Simulation summary

formula, symmetry, case, theory, result, lab value
beta-tin selenide, -, -2% uniaxial strain along [100], rev-vdW-DF2, longest distance from Se to its first shell of neighbours 3.013 Å; mean transverse strain 0.623 %, -
boron subarsenide, R-3m, -, HSE06@PBE, calculated band gap 3.38 eV, "band gap = 3.47 eV (0 K, photoluminescence at 8-294 K)"